Calculated properties

Formula & Symmetry & System & Theory & Remark & Result & measured \\
\hline
TbDy2Ru & Pnma & (031) surface & r²SCAN & - & surface energy 1.08 J/m2 & - \\
LiPrIn2 & Cmcm & - & r2SCAN+rVV10 & 4f moments left out & net magnetic moment 0.00 μB/atom & - \\
Ag2GeS3 & P21/c & - & HSE06 & - & computed least direct gap 2.14 eV & Ag2GeS3 (Cmc21): smallest direct gap = 2.13 eV (powder, UV-vis diffuse reflectance) \\
rhombohedral Ir2Ge3 & R-3c & - & r²SCAN & - & root-mean-square Fermi velocity 3.33 10⁵ m/s; plasma frequency along a 3.64 eV; plasma frequency along b 3.64 eV; plasma frequency along c 2.66 eV & - \\